Benchmark for Er2(C2O4)(HPO3)2·4H2O (P-1)

### Volume
| source | value | notes |
|---|---|---|
| DFT-r2SCAN | 10.12 Å³/atom | calculated |
| measured | 10.39 Å³/atom | 293 K, diffraction |